Simulation summary

With LDA, we obtain for a Mg dopant on a Si site (site 3 of 8) in GeSi2 [Cm] (6.25% Mg doping) a theoretical gap between filled and empty levels of 0.000 eV. With PBEsol, we obtain for the (10-10) facet of Ga2AlIn3P3As3 [P31m] (12.3 Å thick film) a theoretical band gap of 1.0 eV. Calculations on neutral antisite Sn on the Ge sublattice in SnCu6Ge [Pmm2] (32-atom simulation cell) with PBEsol yield a density of states within about 0.4 eV of the Fermi level of 0.256 states/eV per atom. Calculations on Cd3Au [Pm-3m] with PBE yield a density of states within about 0.2 eV of the Fermi level of 0.288 states/eV per atom. With PBE+U, we obtain for Hf2MoWO10 [Pm] (remark: doubtful: it includes the strain energy of another functional's geometry) an energy of mixing from HfWO5 and HfMoO5 in the Pmc21 structure of 0.174 meV/atom. With LDA, we obtain for a neutral missing Co atom (site 2 of 2) in NiCo3Si8 [C2/m] (relative to the pure elements, supercell of 36 atoms) (remark: doubtful: it includes the strain energy of another functional's geometry) a formation energy of 2.9 eV. With r²SCAN+D4, we obtain for a nanosheet of Bi4S3Te3 [C2/m] (number of layers: 1) an electron affinity of 4.6 eV. With PBE+D3(BJ), we obtain for a Cr dopant on a Mo site in WMoS4 [P-6m2] (1 in every 4 substituted) (remark: doubtful) a theoretical widest gap near the Fermi level of 0.547 eV and a theoretical gap between filled and empty levels of 0.547 eV. In the lab, undoped WMoS4 (alloy, P63/mmc) shows a band gap of 1.4 eV (photoluminescence at ambient conditions). With HSE06@PBE, we obtain for a (111) film of CaCl2 (about 8 Å thick) a theoretical band gap of 6.6 eV. Calculations on an I dopant on a Te site (site 5 of 7) in GeBi2Sb2Te7 [P3m1] (1 in every 21 substituted) with rev-vdW-DF2 yield a theoretical gap between filled and empty levels of 0.000 eV and a theoretical widest gap near the Fermi level of 0.200 eV. With SevenNet-l3i5 (machine-learned potential), we obtain for La2OS2 [Pnma] a volume of 23 Å³/atom. With PBE, we obtain for Al2NiCo [P4/mmm] a density of states within about 0.4 eV of the Fermi level of 0.503 states/eV per atom, a spin polarisation near the Fermi level of 0.09 % and a largest spin moment on one atom of 0.618 μB. Calculations on Ga4Te2SeS [P3m1] with PBE+D3(BJ) yield a volume of 26 Å³/atom. With SevenNet-l3i5+D3(BJ) (machine-learned potential), we obtain for the (110) surface of zinc-blende SnC [F-43m] (9.0 Å film, hydrogen-capped) a surface energy relative to the bulk and H2 molecules of 0.077 J/m². With PBEsol, we obtain for a nanosheet of HfSe2 a theoretical band gap of 0.6 eV. With PET-OMat-S (machine-learned potential), we obtain for neutral antisite Zr on the Ti sublattice in TiZrH2 [Pmmm] (relative to the pure elements, supercell of 32 atoms) a formation energy of -0.1 eV. Calculations on L10 NiCu with LDA (remark: doubtful) yield a density of states within about 0.4 eV of the Fermi level of 1.066 states/eV per atom and an energy of mixing from Ni and Cu in the Fm-3m structure of 43.24 meV/atom. Calculations on the (001) surface of PtPdGeSi [P21/m] (12.2 Å film) with r2SCAN yield a work function of 4.6 eV. With HSE06@PBE, we obtain for zinc-blende AlP a theoretical band gap of 2.3 eV. Measurements on it find a band gap of 2.45 eV (300 K, indirect). Calculations on HfZr2TiN4 [Pmm2] with rSCAN yield a density of states within about 0.4 eV of the Fermi level of 0.366 states/eV per atom. With PBEsol, we obtain for Ag3Cd [P63/mmc] a volume of 17 Å³/atom. Calculations on the (100) surface of TiMo3N2 [Imm2] (4.2 Å film) with PBE yield a mean distance to the nearest neighbour of 2.085 Å, a distance between the film's outermost nuclei of 2.365 Å and a shortest distance between two atoms of 2.046 Å. With PBE+D3(BJ), we obtain for a nanosheet of BiCaS2F [P4/nmm] (thickness of 2 layers) a hole mass (harmonic mean over directions) of 0.092 m_e. With HSE06@PBE, we obtain for Al3InP4 [P3m1] a theoretical band gap of 2.2 eV. With PBE, we obtain for a (001)-oriented film of LuN (thickness of about 10 Å, with substitution of the outermost Lu by Sc) a mean distance to the nearest neighbour of 2.214 Å, a height between the outermost atoms of 6.878 Å and a distance from a replaced site to the nearest atom of the rest of the film of 2.189 Å. Calculations on Si7C6Ge [Cm] with r²SCAN+rVV10 yield a density of states within about 0.4 eV of the Fermi level of 0.066 states/eV per atom. Calculations on neutral antisite Ti on the Mg sublattice (next to 6 Mg) in TiMg4Sr [P-6m2] (36-atom simulation cell) with LDA yield a density of states within about 0.4 eV of the Fermi level of 1.037 states/eV per atom, a spin polarisation near the Fermi level of -1.59 %, a net spin moment of the cell of 6.026 μB and a largest spin moment on one atom of 0.701 μB. Calculations on a neutral missing Si atom in low cristobalite (SiO2) (24-atom simulation cell) with PBEsol+D3(BJ) yield a net spin moment of the cell of 4 μB and a largest spin moment on one atom of 0.764 μB. Calculations on a neutral missing Nb atom in NbTi3C2 [Imm2] (24-atom simulation cell) with r2SCAN yield a mean outward shift of the defect site's first shell of neighbours of 0.042 Å and a largest shift of a host atom of 0.098 Å. Calculations on a (001)-oriented film of TiO2 (thickness of about 9 Å, with substitution of the outermost O by Se) with PBEsol yield an ionization potential of 6.7 eV. Calculations on SnGe5N8 [Pm] with PBEsol yield a theoretical band gap of 1.5 eV. With PBE, we obtain for the (001) facet of fcc Ni (3.5 Å thick film) a magnetic moment of 0.7 μB/atom.